v2-sregTM predicts that Ag₄AuIn₃ (P2/m) has a density of states within about 0.2 eV of the Fermi energy of 0.281 states/eV per atom.
EV93 gives rock-salt nickelous oxide a DOS spin polarization near E_F of 17.73 %.
DFT (PBEsol) predicts that Y₂Sc₂Ge₂N (I4/mmm) has an E_form of -1.29 eV/atom.
r2SCAN meta-GGA gives Ni₃AuIn₂ (P6/mmm) an a of 5.141 angstrom, a cell parameter along the c axis of 4.364 angstrom, a calculated density of 10.02 g cm⁻³, a mean nearest-neighbour (NN) spacing of 2.593 angstrom, a smallest first-neighbour distance of gold of 2.571 angstrom and a distance from gold to the furthest atom in its first coordination sphere of 2.571 angstrom.
DFT (PBEsol) gives MgAg₂SiTe₄ (I4̄2m) a hole effective mass (harmonic mean over directions) of 0.195 m_0.
HSE06 hybrid DFT gives LaPtPb₂Si (I4mm) (-2.4% uniaxial strain along [110]) a theoretical energy gap of 0.00 eV.
GFN1-xTB (tight binding) gives 1T-niobium(IV) selenide a volume of 17.3 Å³ per atom. As measured, NbSe2 (P-6m2) has a volume of 22.24 Å³/atom (diffraction).
r2SCAN meta-GGA gives Cu2BiSbS2F4 (Amm2) an E_onset (α = 10 μm⁻¹) of 2.663 eV, a R(589 nm) of 22.53 %, a refractive index n (λ = 589 nm) of 2.807, an optical extinction coefficient at a wavelength of 589 nm of 0.005, a refractive index n (λ = 193 nm) of 2.211 and an optical extinction coefficient at a wavelength of 193 nm of 1.570.
r2SCAN meta-GGA gives Pd₃NiSn₂Sb₆ (R3̄) a volume of 22.6 Å³ per atom.
DFT (PBEsol) gives PuAl₃ (R3̄m) (+3.6% uniaxial strain along [11-20]) (remark: not the ground state) a theoretical energy gap of 0.00 eV.
DFT (PBEsol) gives Ti₃GeO (Cmcm) (on the lattice of Zr3GeO) a theoretical energy gap of 0.00 eV.
DFT (PBEsol) gives TlVF₆ (R3̄) (on the lattice of TlCrF6) a G_VRH of 13.50 GPa, a Young's modulus (Voigt–Reuss–Hill average) of 36.62 GPa, an elastic tensor component C11 of 72.05 GPa, an elastic tensor component C12 of 34.01 GPa and an elastic tensor component C13 of 25.59 GPa.
SOGGA predicts that Mg₂Zn₅O₇ (Imm2) (Imm2 order with 29% unlike pairs) has an electron effective mass m* of 0.20 m_0.
DFT-LDA gives BaSrTl4S4 (P2/m) an electron effective mass m* of 0.43 m_0.
RPA@r2SCAN predicts that CaPbTe₂ (P4/mmm) has an E_form of -1.16 eV/atom.
PET-OMat-S (machine-learned potential) predicts that Ta8Nb2Pt (C2/m) has a G_VRH of 47.73 GPa, a Young's modulus (Voigt–Reuss–Hill average) of 132.2 GPa, a Poisson's ratio ν_H in the Hill approximation of 0.385, a longitudinal wave velocity of the polycrystalline aggregate of 4.076 km s⁻¹, a transverse sound velocity v_t of the polycrystalline aggregate of 1.762 km s⁻¹ and a Debye temperature from elastic constants of 226.3 K.
MACE-MPA-0 (machine-learned potential) predicts that Ag₂B (P6₃/mmc) has an E_form of 0.75 eV/atom.
r2SCAN meta-GGA predicts that In₄PSb₃ (R3m) (-1.5% uniaxial strain along [0001]) has an a of 4.540 angstrom, a cell parameter along the c axis of 43.72 angstrom, a calculated density of 5.460 g cm⁻³, a mean nearest-neighbour (NN) spacing of 2.723 angstrom, a smallest first-neighbour distance of phosphorus of 2.550 angstrom and a distance from phosphorus to the furthest atom in its first coordination sphere of 2.704 angstrom.
PET-OMat-S (machine-learned potential) gives Sc₆MnGeN (F4̄3m) a bulk elastic modulus of 81 GPa.
r2SCAN meta-GGA gives Sc4TiAsTe2 (P2/m) (remark: not the ground state) an average distance from the Ti site to its 6 nearest neighbors of 2.948 angstrom.
MACE-MPA-0 (machine-learned potential) predicts that Y₈InSb₃Te₄ (R3̄m) has a G_VRH of 29.66 GPa, a Young's modulus (Voigt–Reuss–Hill average) of 75.17 GPa, an elastic tensor component C11 of 90.87 GPa, an elastic tensor component C12 of 29.02 GPa, an elastic tensor component C13 of 41.83 GPa and an elastic tensor component C33 of 77.36 GPa.
r2SCAN meta-GGA predicts that Au₄AgSn (C2/m) has an E_form of -0.04 eV/atom.
PBEsol+SOC predicts that Fe₃CoS₆ (R3̄) has a density of states within about 0.2 eV of the Fermi energy of 0.960 states/eV per atom, a maximum local spin moment of 0.799 μ_B and a maximum absolute m_orb over all atomic sites of 0.080 μ_B.
DFT (PBEsol) predicts that Hf₃Zr₆Ti₃Fe₂Se₄ (P31m) (at 1.5 GPa) has a theoretical energy gap of 0.00 eV.